First-principles data

MnTcO3 [R3c, no. 161]
functional: r2SCAN+U+rVV10
average volume per atom: 11.0 Å3/atom

Na5P3O10 [C2/c]
functional: DFT (r2SCAN)
average volume per atom: 13.1 Å3/atom
expt.: volume 13.08 Å³/atom (diffraction)

RbAuF3 [Pm-3m, no. 221]
functional: DFT (r2SCAN)
average volume per atom: 17.4 Å3/atom

Mn3Al [P21, no. 4]
functional: DFT (r2SCAN)
average volume per atom: 14.2 Å3/atom

BeTh3O7 [C2221, no. 20]
functional: DFT (r2SCAN)
average volume per atom: 13.3 Å3/atom

Li2RhIn [Pmmm, no. 47]
functional: r2SCAN+rVV10
average volume per atom: 15.4 Å3/atom

Li11BiO8 [C2/m]
functional: DFT (r2SCAN)
average volume per atom: 9.0 Å3/atom

Hg10Te9 [P3m1, no. 156]
functional: DFT (r2SCAN)
average volume per atom: 36.4 Å3/atom

TlAuTe [Pmma]
functional: r2SCAN+rVV10
average volume per atom: 30.2 Å3/atom

Th2Pt2In [P4/mbm]
functional: DFT (PBE)
average volume per atom: 24.4 Å3/atom

caesium cadmium triiodide (CsCdI3) [P63/mmc, no. 194]
functional: DFT (PBE)
average volume per atom: 45.8 Å3/atom

Li3(CN2)(N3) [P-1, no. 2]
functional: DFT (r2SCAN)
average volume per atom: 10.9 Å3/atom

Ba2ScOsO6 [P4/mmm, no. 123]
functional: DFT (r2SCAN)
average volume per atom: 13.6 Å3/atom

NaTe [P42/mcm]
functional: DFT (r2SCAN)
average volume per atom: 33.9 Å3/atom

NaAlSiS4 [I-4, no. 82]
functional: DFT (PBE)
average volume per atom: 23.4 Å3/atom

CoCr2O7 [C2, no. 5]
functional: DFT (PBE)
average volume per atom: 13.5 Å3/atom

Ca2Pd3Ge [R-3m, no. 166]
functional: DFT (r2SCAN)
average volume per atom: 18.7 Å3/atom

CsOsTeO6 [P4122, no. 91]
functional: r2SCAN+rVV10
average volume per atom: 14.6 Å3/atom

CH3NH3GeCl3 perovskite [R3m, no. 160]
functional: DFT (r2SCAN)
average volume per atom: 15.2 Å3/atom

barium thorium oxide (BaThO3) [I4/mmm, no. 139]
functional: DFT (r2SCAN)
average volume per atom: 18.5 Å3/atom
expt.: BaThO3 (Pm-3m): volume 17.98 Å³/atom (diffraction)

LuAuS2 [R-3m, no. 166]
functional: DFT (PBE)
average volume per atom: 25.7 Å3/atom

Hf4SnB4S [P-6m2, no. 187]
functional: DFT (r2SCAN)
average volume per atom: 13.6 Å3/atom

Li5Mn2CoP2H4 [Fmmm, no. 69]
functional: DFT (r2SCAN)
average volume per atom: 11.8 Å3/atom

caesium tetrachlorocadmate (Cs2CdCl4) [C2/m, no. 12]
functional: DFT (PBE)
average volume per atom: 40.2 Å3/atom
expt.: Cs2CdCl4 (I4/mmm): volume 33.36 Å³/atom (diffraction)